RuWMo2 in Fm-3m, cubic
functional: PET-OMAD-S (machine-learned potential)
shear modulus (Hill average): 80.59 GPa
Young's modulus (Hill average): 220.5 GPa
elastic constant C11: 346.7 GPa
elastic constant C12: 245.3 GPa
elastic constant C44: 109.9 GPa
Poisson's ratio (Hill average): 0.368

zinc-blende CdSe in F-43m, cubic
functional: PET-OMAD-S (machine-learned potential)
shear modulus (Hill average): 14.72 GPa
Young's modulus (Hill average): 40.31 GPa
energy relative to the wurtzite structure: -0.38 meV/atom
Poisson's ratio (Hill average): 0.369
longitudinal speed of sound in a polycrystal: 3.543 km/s
transverse speed of sound in a polycrystal: 1.615 km/s
measured: CdSe (F-43m): Young's modulus = 53 GPa (film, on GaSb (211)B substrate, nanoindentation); CdSe (P63mc): shear modulus = 15 GPa (polycrystal, 298 K), Poisson's ratio = 0.37, longitudinal speed of sound = 3.57 km/s (single crystal, low temperature, resonant Brillouin scattering), transverse speed of sound = 1.59 km/s

TiCuAl2 in P-6m2
functional: PET-MAD-S 1.6 (machine-learned potential)
shear modulus (Hill average): 57.38 GPa
Young's modulus (Hill average): 144.6 GPa
elastic constant C11: 142.8 GPa
elastic constant C12: 64.22 GPa
elastic constant C13: 72.01 GPa
elastic constant C33: 219.4 GPa

HfTiN in Pmn21, orthorhombic
functional: PET-OMat-S (machine-learned potential)
shear modulus (Hill average): 106.6 GPa
Young's modulus (Hill average): 269.0 GPa
Poisson's ratio (Hill average): 0.262
longitudinal speed of sound in a polycrystal: 5.898 km/s
transverse speed of sound in a polycrystal: 3.351 km/s
elastic Debye temperature: 460.0 K

LiZnP in F-43m
functional: PET-OMAD-S (machine-learned potential)
shear modulus (Hill average): 54.17 GPa
Young's modulus (Hill average): 128.5 GPa
elastic constant C11: 130.6 GPa
elastic constant C12: 36.93 GPa
elastic constant C44: 59.69 GPa
Poisson's ratio (Hill average): 0.186

Pb2MgS3 in P-3m1, trigonal
functional: PET-OMAD-S (machine-learned potential)
shear modulus (Hill average): 38.12 GPa
Young's modulus (Hill average): 94.39 GPa
elastic constant C11: 99.33 GPa
elastic constant C12: 37.46 GPa
elastic constant C13: 38.27 GPa
elastic constant C33: 115.3 GPa

MgZnS2 in P-4m2
functional: LDA
shear modulus (Hill average): 25.48 GPa
Young's modulus (Hill average): 68.47 GPa
energy of mixing from ZnS and MgS in the F-43m structure: 17.14 meV/atom
Poisson's ratio (Hill average): 0.344
longitudinal speed of sound in a polycrystal: 5.807 km/s
transverse speed of sound in a polycrystal: 2.834 km/s

ordered SnSb0.25As0.75 in Pm-3m, cubic
functional: PET-OMAD-S (machine-learned potential)
shear modulus (Hill average): 27.78 GPa
Young's modulus (Hill average): 72.90 GPa
highest zone-centre vibration of the computed cell: 165.2 cm⁻¹
Poisson's ratio (Hill average): 0.312
longitudinal speed of sound in a polycrystal: 3.828 km/s
transverse speed of sound in a polycrystal: 2.001 km/s

δ-HAlO2 in Pmn21, orthorhombic, (001) plane strained biaxially by +3%
functional: PBEsol
shear modulus (Hill average): 129.2 GPa
Young's modulus (Hill average): 298.6 GPa
energy relative to the unstrained cell: 15.28 meV/atom
mean in-plane stress, positive in tension: 11.21 GPa
Poisson's ratio (Hill average): 0.155
measured: unstrained HAlO2 (Pmn21): shear modulus = 145.2 GPa (single crystal, Brillouin scattering)

delafossite CuScO2 in R-3m, rhombohedral
functional: PBEsol
shear modulus (Hill average): 46.23 GPa
Young's modulus (Hill average): 125.6 GPa
elastic constant C11: 217.2 GPa
elastic constant C12: 72.29 GPa
elastic constant C13: 108.8 GPa
elastic constant C33: 392.2 GPa

SrGaGeH in P3m1, trigonal
functional: PBEsol
shear modulus (Hill average): 42.78 GPa
Young's modulus (Hill average): 100.9 GPa
elastic constant C11: 142.5 GPa
elastic constant C12: 33.25 GPa
elastic constant C13: 22.68 GPa

B2AsBi in P-4m2, tetragonal
functional: PBEsol
shear modulus (Hill average): 86.77 GPa
Young's modulus (Hill average): 204.6 GPa
elastic constant C11: 237.0 GPa
elastic constant C12: 20.61 GPa
elastic constant C13: 60.07 GPa

ε-FeSi
functional: PET-OMAD-S (machine-learned potential)
shear modulus (Hill average): 128.1 GPa
Young's modulus (Hill average): 320.1 GPa
elastic constant C11: 367.7 GPa
elastic constant C12: 136.1 GPa
elastic constant C44: 136.9 GPa
Poisson's ratio (Hill average): 0.250
measured: shear modulus = 116.5 GPa (ultrasonic interferometry with synchrotron X-rays), Young's modulus = 310 GPa, C11 = 316.7 GPa (single crystal, 300 K), C12 = 112.9 GPa (single crystal, 292.8 K, ultrasonic pulse-echo), C44 = 125.2 GPa (single crystal, 300 K)

rock-salt AgBr
functional: PBEsol
shear modulus (Hill average): 10.47 GPa
Young's modulus (Hill average): 29.46 GPa
elastic constant C11: 78.06 GPa
elastic constant C12: 39.72 GPa
elastic constant C44: 6.82 GPa
Poisson's ratio (Hill average): 0.406
measured: shear modulus = 8.8 GPa, Young's modulus = 25.3 GPa, C11 = 56.2 GPa (rock salt, single crystal), C12 = 32.7 GPa (NaCl type, single crystal, 300 K, adiabatic), C44 = 7.2 GPa (bromyrite, single crystal, 299 K), Poisson's ratio = 0.399 (rock salt, single crystal, 300 K, Hill average of measured single-crystal constants, ultrasonic pulse)

rock-salt BaS in Fm-3m, at 0.5 GPa
functional: PBEsol
shear modulus (Hill average): 26.44 GPa
Young's modulus (Hill average): 67.23 GPa
elastic constant C11: 110.2 GPa
elastic constant C12: 18.33 GPa
elastic constant C44: 17.96 GPa

xenotime YPO4 in I41/amd
functional: PBEsol
shear modulus (Hill average): 63.31 GPa
Young's modulus (Hill average): 166.0 GPa
elastic constant C11: 269.2 GPa
elastic constant C12: 31.88 GPa
elastic constant C13: 98.21 GPa